Computed values

At the DFT-r2SCAN level, trigonal Ga2AlN3 [P3m1] (P = 5 GPa) (remark: without LO-TO splitting) shows a highest zone-center phonon of 790 cm⁻¹.
At the HSE06+D3 level, rhombohedral Sb2S2Se [R-3m] ((0001) biaxial strain, ε = -1.5%) (remark: without LO-TO splitting) shows a highest zone-center phonon of 305 cm⁻¹.
According to CHGNet 0.3.0 (machine-learned potential), tetragonal NbMoPd [P4/nmm] ((001) biaxial strain, ε = -2%) (remark: without LO-TO splitting) has a highest zone-center phonon of 167 cm⁻¹.
At the EAM (force field) level, orthorhombic Ta4Au [Fmmm] (remark: doubtful: it relaxed to a cell whose proportions differ from the given one's by over 8%; without LO-TO splitting) shows a highest zone-center phonon of 162 cm⁻¹.
At the DFT-PBEsol level, monoclinic Mg2NiN2 [C2/m] ((001) biaxial strain, ε = +3%) (remark: without LO-TO splitting) shows a highest zone-center phonon of 720 cm⁻¹.
At the DFT-r2SCAN level, tetragonal Cu2NiSiS4 [I-42m] (remark: not the ground state; doubtful: the result may have an error that comes from the set-up or the analysis; without LO-TO splitting) shows a highest zone-center phonon of 480 cm⁻¹.
At the DFT-PBEsol level, cubic AuIn2 [Fm-3m] (under uniaxial strain of +1.5% in the [110] direction) (remark: without LO-TO splitting) shows a highest zone-center phonon of 122 cm⁻¹.
According to DFT-r2SCAN, SrZrO2S [P4mm] (remark: without LO-TO splitting) has a highest zone-center phonon of 502 cm⁻¹.
According to DFT-r2SCAN, rhombohedral Cd3ZnSTe3 [R3m] (remark: without LO-TO splitting) has a highest zone-center phonon of 269 cm⁻¹.
At the DFT-r2SCAN level, rhombohedral Co3Si2 [R-3m] (with the lattice vectors of Co3Ge2) (remark: without LO-TO splitting) shows a highest zone-center phonon of 405 cm⁻¹.
At the vdW-DF2 level, AuGaTe2 [I-42d] (remark: without LO-TO splitting) shows a highest zone-center phonon of 166 cm⁻¹.
According to DFT-HSE06, RhNi7 [Fm-3m] (remark: without LO-TO splitting) has a highest zone-center phonon of 288 cm⁻¹.
According to DFT-PBEsol, cubic HfCo4Pt [F-43m] (remark: without LO-TO splitting) has a highest zone-center phonon of 343 cm⁻¹.
According to DFT-PBEsol, chalcopyrite MgSnAs2 [I-42d] (remark: without LO-TO splitting) has a highest zone-center phonon of 284 cm⁻¹.
At the DFT-HSE06 level, ZnTe [P6422] (+2.25% uniaxial strain along [0001], other dimensions held) (remark: without LO-TO splitting) shows a highest zone-center phonon of 181 cm⁻¹. Experimentally, unstrained ZnTe (F-43m) has a highest zone-centre phonon of 176.8 cm⁻¹ (inelastic neutron scattering at room temperature).
At the MACE-MPA-0 (machine-learned potential) level, monoclinic ordered Ge0.875Si0.125 [Cm] ([100]–[010] shear strain: +6.75%) (remark: without LO-TO splitting) shows a highest zone-center phonon of 347 cm⁻¹.
According to DFT-r2SCAN, tetragonal ordered Sc0.5Al0.5N [P-4m2] (P = 4 GPa) (remark: without LO-TO splitting) has a highest zone-center phonon of 686 cm⁻¹.
At the MACE-MPA-0+D3(BJ) (machine-learned potential) level, MgIn2SnAs4 [I-42m] (remark: without LO-TO splitting) shows a highest zone-center phonon of 305 cm⁻¹.
At the SevenNet-0 (machine-learned potential) level, trigonal Ba2CdO3 [P-3m1] (remark: without LO-TO splitting) shows a highest zone-center phonon of 365 cm⁻¹.
At the DFT-HSE06 level, cubic Pd3In [Pm-3m] (+1.5% biaxial strain parallel to (111), zero out-of-plane strain) (remark: without LO-TO splitting) shows a highest zone-center phonon of 180 cm⁻¹.
According to DFT-r2SCAN, monoclinic Ag2Ga2S3Te [C2] ((001) biaxial strain, ε = +3%) (remark: without LO-TO splitting) has a highest zone-center phonon of 322 cm⁻¹.
According to DFT-r2SCAN, tetragonal AgGa2AsTe2 [I-4m2] (remark: without LO-TO splitting) has a highest zone-center phonon of 248 cm⁻¹.
According to DFT-PBEsol, monoclinic Cu2HgSnSe3Te [Cm] ((010) biaxial strain, ε = -1.5%) (remark: without LO-TO splitting) has a highest zone-center phonon of 222 cm⁻¹.
According to MACE-MPA-0 (machine-learned potential), tetragonal AgBGeO4 [I-4] (remark: without LO-TO splitting) has a highest zone-center phonon of 902 cm⁻¹.